Pt3 V2 in I4/mmm / optB86b-vdW / computed E_g 0.0 eV
Ag1 Ga2 Li1 S4 in I-4 / DFT-PBEsol / static dielectric constant κ 9
Hg2 Mg2 S3 Se1 in Pmm2, at the lattice parameters of Cd₂Mg₂S₃Se / HISS+SOC / computed E_g 2.2 eV
In2Al2PN3 in P3m1 / DFT-r2SCAN / computed E_g 0.0 eV
Ga1 La3 Tl2 in P-3m1 / DFT-r2SCAN / computed E_g 0.0 eV
Ba2In2O5 in C2/m / SevenNet-l3i5 (machine-learned potential) / V/N 18 Å3/atom [observed: Ba2In2O5 (Ima2): volume 16.97 Å³/atom (diffraction)]
Ga1 Y2 Zn1 in P4/mmm / v2-sregTM / density of states within about 0.2 eV of the Fermi energy 0.643 states/eV per atom / mean carrier speed at the Fermi energy 3.592 10⁵ m/s
Cd2 Mg1 S2 Se1 in Imm2 / PET-OMAD-S (machine-learned potential) / V/N 25 Å3/atom